Calculated properties

PBEsol predicts that germanium has a volume of 23.2 Å3/atom. Measurements on it find a volume of 22.63 Å³/atom (diffraction).
PBEsol gives SnGe2W3O15 [No. 8] a volume of 11.8 Å3/atom.
MACE-MPA-0 (machine-learned potential) gives galena (lead monosulfide) a volume of 27.3 Å3/atom. In the lab, it shows a volume of 26.06 Å³/atom (250 K, diffraction).
PET-OMat-S (machine-learned potential) predicts that Mo2WCrO12 [No. 1] has a volume of 13.7 Å3/atom.
SevenNet-l3i5 (machine-learned potential) predicts that Ba2LaNbO6 [C2/m] has a volume of 16.7 Å3/atom. Measurements on it find a volume of 16.10 Å³/atom (diffraction).
PBEsol predicts that Ta3HfO8 [No. 139] has a volume of 10.2 Å3/atom.
PBE gives cubic strontium titanium trioxide [No. 221] a volume of 12.3 Å3/atom. As measured, it has a volume of 11.91 Å³/atom (diffraction).
SevenNet-0 (machine-learned potential) gives ZrHfBa2O6 [No. 123] a volume of 15.1 Å3/atom.
MACE-MPA-0 (machine-learned potential) predicts that FeSi-type cobalt monogermanide has a volume of 12.4 Å3/atom.
PBEsol gives TaN [P-62m] a volume of 11.2 Å3/atom. Experimentally, it has a volume of 11.34 Å³/atom (diffraction).
CHGNet 0.3.0 (machine-learned potential) gives NiCoF4 [No. 65] a volume of 11.9 Å3/atom.
PBE predicts that SnInMg2 [No. 65] has a volume of 23.9 Å3/atom.
SevenNet-0 (machine-learned potential) predicts that Ga2AlP3O12 [No. 5] has a volume of 13.7 Å3/atom.
PET-MAD-S 1.6+D3(BJ) (machine-learned potential) gives Cd2ZnMgF8 [No. 71] a volume of 13.1 Å3/atom.
SevenNet-l3i5+D3(BJ) (machine-learned potential) predicts that BiSrS2F [No. 129] has a volume of 22.5 Å3/atom. When it is measured, the volume is 22.98 Å³/atom (300 K, diffraction).
PET-MAD-S 1.6 (machine-learned potential) predicts that TiGeO4 [No. 65] has a volume of 9.9 Å3/atom.